{"formula": "Rb₂ZnO₂", "sg": "I4/mmm", "xc": "SevenNet-0 (machine-learned potential)", "remark": "without LO-TO splitting", "highest zone-center phonon frequency [cm-1]": 707}
{"formula": "Ba₃Zn₂P₄", "sg": "C2/m", "xc": "r2SCAN", "remark": "without LO-TO splitting", "highest zone-center phonon frequency [cm-1]": 414}
{"formula": "YAuSTe", "sg": "R3̄m", "xc": "BEEF-vdW", "remark": "without LO-TO splitting", "highest zone-center phonon frequency [cm-1]": 268}
{"formula": "Ti₂Sn₃S₇Se₃", "sg": "P3m1", "case": "-0.75% uniaxial strain along [11-20]", "xc": "r²SCAN+D3(BJ)", "remark": "doubtful; without LO-TO splitting", "highest zone-center phonon frequency [cm-1]": 374}
{"formula": "RbKAlF5", "sg": "Pmmm", "case": "+4.5% shear strain between [010] and [100]", "xc": "r²SCAN+D3(BJ)", "remark": "without LO-TO splitting", "highest zone-center phonon frequency [cm-1]": 639}
{"formula": "Rb₃LaCl₆", "sg": "R3̄", "xc": "r²SCAN+D3(BJ)-ATM", "remark": "without LO-TO splitting", "highest zone-center phonon frequency [cm-1]": 254}
{"formula": "HgGa₄Sb₄S", "sg": "R3m", "case": "on the lattice of HgIn4Sb4S", "xc": "PET-OMat-S (machine-learned potential)", "remark": "without LO-TO splitting", "highest zone-center phonon frequency [cm-1]": 265}
{"formula": "monoclinic Ag₂CO₃", "case": "at 2.5 GPa", "xc": "CAM-B3LYP", "remark": "without LO-TO splitting", "highest zone-center phonon frequency [cm-1]": 1585}
{"formula": "NiAs-type NbS", "case": "+3% biaxial strain in the (10-10) plane", "xc": "HISS", "remark": "without LO-TO splitting", "highest zone-center phonon frequency [cm-1]": 362}
{"formula": "CoB", "sg": "P6̄m2", "case": "on the lattice of RuB", "xc": "LDA", "remark": "without LO-TO splitting", "highest zone-center phonon frequency [cm-1]": 360}
{"formula": "rutile SnO₂", "sg": "P4₂/mnm", "case": "+3% biaxial strain in the (100) plane, other dimensions held", "xc": "LDA", "remark": "without LO-TO splitting", "highest zone-center phonon frequency [cm-1]": 675, "lab value": "unstrained SnO2 (rutile, P42/mnm): highest zone-centre phonon 779.5 cm⁻¹ (powder, 80 K, Raman spectroscopy)"}
{"formula": "Rb2NaInBr4", "sg": "P2/m", "xc": "MACE-MPA-0 (machine-learned potential)", "remark": "without LO-TO splitting", "highest zone-center phonon frequency [cm-1]": 111}
{"formula": "KSbS₂", "sg": "P3̄m1", "xc": "HISS", "remark": "without LO-TO splitting", "highest zone-center phonon frequency [cm-1]": 266}
{"formula": "EuAgSF", "sg": "P4/nmm", "xc": "SevenNet-l3i5 (machine-learned potential)", "remark": "without LO-TO splitting", "highest zone-center phonon frequency [cm-1]": 277}
{"formula": "MgTiAg₄", "sg": "Cmmm", "xc": "r2SCAN", "remark": "without LO-TO splitting", "highest zone-center phonon frequency [cm-1]": 251}
{"formula": "In₄SbPBi₂", "sg": "I4̄", "case": "+1% biaxial strain in the (001) plane", "xc": "PBEsol", "remark": "without LO-TO splitting", "highest zone-center phonon frequency [cm-1]": 284}
{"formula": "NbMoSeTe₃", "sg": "P3m1", "case": "+3% biaxial strain in the (0001) plane", "xc": "r²SCAN+rVV10", "remark": "without LO-TO splitting", "highest zone-center phonon frequency [cm-1]": 275}
{"formula": "CuIn3P2Se2", "sg": "P-4m2", "xc": "PBEsol", "remark": "without LO-TO splitting", "highest zone-center phonon frequency [cm-1]": 321}
{"formula": "Ba₃PtO₄", "sg": "I4/mmm", "case": "-1% biaxial strain in the (001) plane", "xc": "BEEF-vdW", "remark": "without LO-TO splitting", "highest zone-center phonon frequency [cm-1]": 607}
{"formula": "YLu₃O₈", "sg": "Cm", "xc": "PBEsol", "remark": "without LO-TO splitting", "highest zone-center phonon frequency [cm-1]": 898}
{"formula": "ordered Zr₀.₇₅Ti₀.₂₅O₂", "sg": "P4̄3m", "xc": "HSE06", "remark": "without LO-TO splitting", "highest zone-center phonon frequency [cm-1]": 759}
{"formula": "Sr₃SeTe₂", "sg": "P3̄m1", "xc": "r2SCAN", "remark": "without LO-TO splitting", "highest zone-center phonon frequency [cm-1]": 166}
{"formula": "GeSc₂Te₄", "sg": "R3̄m", "case": "+1.5% biaxial strain in the (0001) plane", "xc": "r²SCAN+rVV10", "remark": "without LO-TO splitting", "highest zone-center phonon frequency [cm-1]": 241}
{"formula": "Al2In2N2PAs", "sg": "Pmm2", "xc": "HISS", "remark": "without LO-TO splitting", "highest zone-center phonon frequency [cm-1]": 586}
{"formula": "MgSe", "sg": "P4₂/mnm", "case": "+0.8% biaxial strain in the (100) plane", "xc": "r2SCAN", "remark": "without LO-TO splitting", "highest zone-center phonon frequency [cm-1]": 314}
{"formula": "ScHf₃Zr₂", "sg": "P6̄2m", "xc": "PBEsol", "remark": "without LO-TO splitting", "highest zone-center phonon frequency [cm-1]": 218}
{"formula": "La₃LuO₆", "sg": "P3m1", "case": "+1.2% uniaxial strain along [0001]", "xc": "PBEsol", "remark": "without LO-TO splitting", "highest zone-center phonon frequency [cm-1]": 540}
{"formula": "LiCd₂GaS₄", "sg": "I4̄2m", "xc": "SevenNet-0 (machine-learned potential)", "remark": "without LO-TO splitting", "highest zone-center phonon frequency [cm-1]": 301}
{"formula": "IrSbSe", "sg": "Pmn2₁", "xc": "PBEsol", "remark": "without LO-TO splitting", "highest zone-center phonon frequency [cm-1]": 250}
{"formula": "MnPbO₃", "sg": "R3̄", "xc": "PBEsol", "remark": "without LO-TO splitting", "highest zone-center phonon frequency [cm-1]": 664}
{"formula": "K₂NaH₂F", "sg": "Cm", "case": "+2.4% biaxial strain in the (001) plane", "xc": "PBEsol", "remark": "without LO-TO splitting", "highest zone-center phonon frequency [cm-1]": 875}
{"formula": "VWIrCu", "sg": "Pmmm", "xc": "PBEsol", "remark": "without LO-TO splitting", "highest zone-center phonon frequency [cm-1]": 278}